DFT results

crystal  symmetry  case  experimental value  method  remark  result
MnBi2O6  P-31m  -  -  PBEsol  not the ground state  stiffness matrix element C13 120.2 GPa; stiffness matrix element C33 180.3 GPa; stiffness matrix element C44 93.53 GPa; maximum atom-resolved spin moment 2.523 μ_B; isotropic Poisson ratio (VRH) 0.338; longitudinal sound velocity vl (polycrystalline) 5.296 km/s
TaRu4Al3  P4/mmm  -  -  HSE06  -  incompressibility 245 GPa
MnPt3Ni12  P4/mmm  -  -  r2SCAN+rVV10  -  cell volume per atom 11.6 A^3/atom
Cr3Fe  Pm-3n  -  -  LDA  doubtful  isotropic Poisson ratio (VRH) 0.309; longitudinal sound velocity vl (polycrystalline) 7.690 km/s; S-wave velocity of the polycrystalline material 4.042 km/s; Debye temperature from elastic constants 613.6 K
RuPt6Ni  P4/mmm  on the lattice of RuIr6Ni  -  AM05  doubtful  net magnetization 0.07 μB per atom
Pb2HgSe2Te  Cm  -  -  PBEsol  -  cell volume per atom 29.3 A^3/atom
Sr2GeO2Se2  C2/m  -  -  r²SCAN  doubtful  conduction-band effective mass 1.27 m_e
In2PAs  P-4m2  -  -  GFN1-xTB (tight binding)  -  lowest zone-center optical phonon frequency (negative if imaginary) 20.69 cm⁻¹
MgHg3S2Se2  R3m  -  -  PET-MAD-S 1.6 (machine-learned potential)  -  cell volume per atom 21.8 A^3/atom
Pt2Co2GeSi3  Pm  +3.6% shear strain between [001] and [010]  -  r²SCAN  -  avg. NN distance rNN 2.315 angstrom; minimum first-shell coordination distance d_min of Si 2.255 angstrom; longest Si–neighbour distance in the first coordination sphere 2.816 angstrom
MgTiN2  I-42d  -  -  LDA  -  theoretical minimum vertical band gap 2.671 eV
Sr3MnN3  P63/m  -1% biaxial strain in the (0001) plane  -  r²SCAN  -  net magnetization 0.20 μB per atom
AgAlS2  R3m  -  AgAlS2 (I-42d): band gap 3.13 eV (single crystal, room-temperature gap)  HSE06  -  theoretical minimum vertical band gap 2.824 eV; hole conductivity effective mass (directional harmonic mean) 0.614 m_e; median photon energy of the optical transitions 7.133 eV
Mg2SnTe4  I-42m  -  -  HSE06  -  stiffness matrix element C33 31.57 GPa; stiffness matrix element C44 16.81 GPa; isotropic Poisson ratio (VRH) 0.281; longitudinal sound velocity vl (polycrystalline) 2.780 km/s; S-wave velocity of the polycrystalline material 1.533 km/s; Debye temperature from elastic constants 153.3 K
Ga6AlN3As4  R3m  -  -  PET-OMat-S (machine-learned potential)  -  incompressibility 79 GPa
ZnGa2S2TeSe  P1  -  -  rMS-RPBEl  -  absorption edge at α = 10 μm⁻¹ 2.677 eV; optical reflectivity at a wavelength of 589 nm 26.14 %; index of refraction at 589 nm 3.087; extinction coefficient at 589 nm 0.116; index of refraction at 193 nm 2.066; extinction coefficient at 193 nm 2.161